* LaYO₃ (lanthanum yttriate) in R32, rhombohedral: r²SCAN+D3(BJ)-ATM theoretical lowest direct bandgap 4.734 eV
* B20 PtAl in P2₁3, cubic, (001) slab, slab thickness = 9.8 Å: MEAM (force field) surface energy 1.40 J m⁻²
* zinc blende gallium monophosphide in F-43m, cubic, (110) slab, slab thickness = 5.8 Å: PBE+D3 theoretical lowest direct bandgap 0.853 eV [experimental value: bulk GaP (F-43m): smallest direct gap 2.76 eV (E0 transition)]
* cassiterite (tin(IV) oxide), (100) slab, slab thickness = 4.8 Å: DFT-HSE06 theoretical energy gap 3.17 eV [experimental value: bulk SnO2 (rutile, P42/mnm): band gap 3.7 eV]
* HfSiC2 in R3m, Al substituting for Si, 1 in 7: WC (remark: doubtful: it includes the strain energy of another functional's geometry) substitutional energy 0.77 eV
* cubic caesium tin bromide in Pm-3m, cubic: DFT-r2SCAN ΔE_f -1.46 eV atom⁻¹
* TaNbAsP in Imm2, orthorhombic: DFT-PBE average DOS within approximately ±0.2 eV of the Fermi level 0.177 states/eV per atom
* Ti₂Te₂P in R-3m, rhombohedral, 2D sheet, layer number N = 1: DFT (LDA) theoretical energy gap 0.00 eV [experimental value: bulk Ti2Te2P (rhombohedral tetradymite type, R-3m): band gap 0 eV (metallic, no gap)]